F4RbY (R-3m, No. 166) | GGA-PBEsol (remark: without LO-TO splitting) | highest phonon wavenumber at q = 0 (without LO–TO splitting) 452 cm⁻¹
ScAlN2 (P3m1) | GGA-PBE (remark: without LO-TO splitting) | highest phonon wavenumber at q = 0 (without LO–TO splitting) 656 cm⁻¹
Na2LiSbO4 (P-6m2), -0.5% biaxial strain in the (0001) plane | MACE-MPA-0 (machine-learned potential) (remark: without LO-TO splitting) | highest phonon wavenumber at q = 0 (without LO–TO splitting) 793 cm⁻¹
MnPtSb (F-43m, No. 216) | r2SCAN meta-GGA (remark: without LO-TO splitting) | highest phonon wavenumber at q = 0 (without LO–TO splitting) 177 cm⁻¹
Al4NP3 (P-43m, No. 215) | r2SCAN meta-GGA (remark: without LO-TO splitting) | highest phonon wavenumber at q = 0 (without LO–TO splitting) 525 cm⁻¹
Sn2GeSiO8 (C2) | MACE-MPA-0+D3(BJ) (machine-learned potential) (remark: without LO-TO splitting) | highest phonon wavenumber at q = 0 (without LO–TO splitting) 937 cm⁻¹
Fe2GaSi (P-6m2, No. 187) | MACE-MPA-0 (machine-learned potential) (remark: without LO-TO splitting) | highest phonon wavenumber at q = 0 (without LO–TO splitting) 364 cm⁻¹
AlGa2P3 (I-4m2, No. 119), (001) biaxial strain, ε = +2% | GGA-PBEsol (remark: without LO-TO splitting) | highest phonon wavenumber at q = 0 (without LO–TO splitting) 429 cm⁻¹
TlSe-type InS2Tl (I4/mcm, No. 140), sheared by +3% between the [001] and [100] axes | PET-OMAD-S (machine-learned potential) (remark: without LO-TO splitting) | highest phonon wavenumber at q = 0 (without LO–TO splitting) 329 cm⁻¹
WC-type VN (P-6m2) | r2SCAN meta-GGA (remark: without LO-TO splitting) | highest phonon wavenumber at q = 0 (without LO–TO splitting) 604 cm⁻¹
NiSi (Pmmn, No. 59), at a pressure of 4 GPa | GGA-PBE (remark: without LO-TO splitting) | highest phonon wavenumber at q = 0 (without LO–TO splitting) 413 cm⁻¹; vs experimental value: NiSi (Pnma): highest zone-centre phonon 398 cm⁻¹ (film, Raman scattering at room temperature)
GeO8Si2Sn (Pm, No. 6) | rigid-ion Morse (force field) (remark: without LO-TO splitting) | highest phonon wavenumber at q = 0 (without LO–TO splitting) 969 cm⁻¹
O4TiZr (Cmmm, No. 65) | GGA-PBE (remark: without LO-TO splitting) | highest phonon wavenumber at q = 0 (without LO–TO splitting) 761 cm⁻¹; vs experimental value: O4TiZr (zirconium titanate, Zr/Ti disordered, Pbcn): highest zone-centre phonon 790 cm⁻¹ (powder, Raman spectroscopy)
Pb3S2Se (Immm, No. 71), uniaxially strained by -1.5% along [100] | PET-MAD-S 1.6 (machine-learned potential) (remark: without LO-TO splitting) | highest phonon wavenumber at q = 0 (without LO–TO splitting) 203 cm⁻¹
CuRuTaTi (F-43m, No. 216), at a pressure of 6 GPa | GGA-PBE (remark: without LO-TO splitting) | highest phonon wavenumber at q = 0 (without LO–TO splitting) 229 cm⁻¹
Cu2Se4ZnZr (I-42m, No. 121) | GGA-PBE (remark: without LO-TO splitting) | highest phonon wavenumber at q = 0 (without LO–TO splitting) 254 cm⁻¹